Calculated properties

Within r²SCAN, Hg₂InLiS₂Se₂ [P-4, no. 81] is found to have a lattice constant a of 5.914 Å, a lattice constant c of 11.89 Å, a density of 5.951 g/cm³, a mean distance to the nearest neighbour of 2.509 Å, a shortest distance from In to its first shell of neighbours of 2.491 Å and a longest distance from In to its first shell of neighbours of 2.590 Å. Experiment gives CdSe (F-43m) an electron mass of 0.119 m_e (film, doped, 10.5 nm, 4.2 K, cyclotron resonance). zinc-blende CdSe [F-43m] (+2.4% biaxial strain in the (110) plane) was studied in PBEsol (remark: doubtful: the gap is so narrow that the bands may be inverted), where its electron effective mass equals 0.04 m_e. In the lab, unstrained SrAg2Si2 (I4/mmm) shows a volume of 20.11 Å³/atom (diffraction). SrAg₂Si₂ (strontium silver silicide) [I4/mmm, no. 139] (+1% biaxial strain in the (001) plane) was studied in PET-OMAD-S (machine-learned potential), where its volume equals 19.8 Å³/atom. Measurements on C18H10Cl2O2S2 (P-1) find an optical gap of 2.08 eV (295 K, optical spectroscopy). Within SG4, C₁₈H₁₀Cl₂O₂S₂ [P-1, no. 2] is found to have a calculated smallest direct gap of 1.282 eV. bcc tungsten was studied in HSE06, where its density of states within about 0.2 eV of the Fermi level equals 0.303 states/eV per atom and its mean Fermi velocity equals 9.783 10⁵ m/s. Within PBEsol+D3(BJ), CFN [I4mm, no. 107] (at 4 GPa) is found to have a volume of 12.2 Å³/atom. C₁₄H₁₂F₁₂I₂N₂ [P-1, no. 2] (at 4 GPa) was studied in r2SCAN+D3(BJ) (remark: without LO-TO splitting), where its highest zone-center phonon equals 3194 cm-1. Within HSE06, MoNbSeTe₃ [P3m1, no. 156] is found to have a density of states within about 0.4 eV of the Fermi level of 0.162 states/eV per atom, a spin polarisation near the Fermi level of -40.86 % and a largest spin moment on one atom of 0.706 μB.